With r2SCAN+D4, we obtain for L21 InHfPd2 a mean atomic volume of 17.4 Å³/atom.
With DFT-r2SCAN, we obtain for orthorhombic perovskite barium zirconium trisulfide a cohesive energy of 5.44 eV per atom.
In experiments on ZrI3 (P63/mcm), the volume is 37.78 Å³/atom (diffraction). With DFT (LDA), we obtain for zirconium(III) iodide (Pmmn) a mean atomic volume of 34.7 Å³/atom.
As measured, PdErSb (F-43m) has a = 6.472 Å (single crystal, single-crystal X-ray diffraction). With DFT-PBE, we obtain for MgAgAs-type PdErSb an a-axis length of 6.562 Å.
In experiments on Tl3VS4 (I-43m), the volume is 26.41 Å³/atom (diffraction). With revPBE+D3, we obtain for thallium vanadium sulfide (I-43m) a mean atomic volume of 26.1 Å³/atom.
As measured, Y3Ga5O12 (Ia-3d) has a volume of 11.55 Å³/atom (diffraction). Calculations on yttrium gallium garnet (YGG) with vdW-DF-cx yield a mean atomic volume of 11.6 Å³/atom.
Calculations on barium chromate(V) (R-3m) (on the r2SCAN+U structure) with r2SCAN+U with independent particles and HSE06's gap yield a high-frequency dielectric constant of 4.04.
In experiments on CdCr2Se4 (Fd-3m), the band gap is 1.16 eV (20 K). With r2SCAN0, we obtain for cadmium selenochromite spinel (on the r2SCAN structure) a calculated energy band gap of 2.14 eV.
In the lab, BiCu3S3 (P212121) shows a volume of 19.26 Å³/atom (diffraction). With MS2, we obtain for BiCu3S3 (P212121) (remark: it relaxed far from the starting structure) a mean atomic volume of 18.1 Å³/atom.
Experiment gives B4C (R-3m) a formation enthalpy of -0.147 eV/atom (298 K). Calculations on rhombohedral tetraboron carbide with DFT (LDA) yield a formation energy per atom of -0.03 eV per atom.
When CrCl2 (Pnnm) is measured, a = 5.974, b = 6.624, c = 3.488 Å (diffraction, on the paper's own axes). With r2SCAN+D4, we obtain for chromous chloride (Pnnm) an a-axis length of 5.925 Å, a b of 6.593 Å and a lattice parameter c of 3.440 Å.
In the lab, Ba (Im-3m) shows a bulk modulus of 10 GPa. Calculations on barium metal-I (on the r2SCAN structure) with RPA yield a bulk modulus B0 of 10 GPa.